Q: What does HSE06 give for tantalum(IV) bromide in C2/m?
A: The theoretical smallest direct band-gap energy Eg,dir is 1.89 eV and the theoretical SOC-corrected band gap is 1.83 eV.

Task: estimate the r2SCAN result for bismuth manganese trioxide in R3c.
Answer: mass density 8.44 g/cm³, E_hull (compound itself excluded from the hull) 36 meV per atom, cohesive energy per atom 4.48 eV per atom and D(EF) 0.14 per eV per atom
When BiMnO3 (perovskite) is measured, the density is 8.43 g/cm³ (from unit-cell volume).

Task: estimate the r2SCAN result for Ca₄Ag₃Ge in Pmn2₁.
Answer: atomic volume 26 Å³/atom

Q: What does GW (G0W0@r²SCAN) give for CdGaAlTe₄ in I-4 (start: r²SCAN)?
A: The theoretical VBM–CBM gap is 2.6 eV.

Q: What does PBE give for BaPbTi₂O₆ in I4mm?
A: The mass density is 6.28 g/cm³, the E_hull (compound itself excluded from the hull) is 9 meV per atom and the cohesive energy per atom is 6.12 eV per atom.

Q: What does r2SCAN give for NaGdPd₂F₈ in I422?
A: The atomic volume is 13 Å³/atom.

Q: What does PBE give for Heusler Ni₂MnIn?
A: The E_form is -0.1 eV per atom.
Experiment gives Ni2MnIn (Fm-3m) a formation enthalpy of -97.99 kJ/mol (298 K, direct reaction calorimetry).

Q: What does r2SCAN give for orthorhombic MnNiGe in Pnma?
A: The atomic volume is 13 Å³/atom.

Q: What does HSE06 give for Ca₂As in I4/mmm?
A: The theoretical smallest direct band-gap energy Eg,dir is 0.47 eV.

Q: What does HSEsol give for SrAl₂Se₄ in I422?
A: The atomic volume is 26 Å³/atom.

Q: What does r2SCAN give for Cs₂Pd₃TlS₂ in P-3m1?
A: The net magnetization is 0.0 μB/atom.

Q: What does r²SCAN+rVV10 give for La₂O₃Te in Immm?
A: The E_form is -3.0 eV per atom.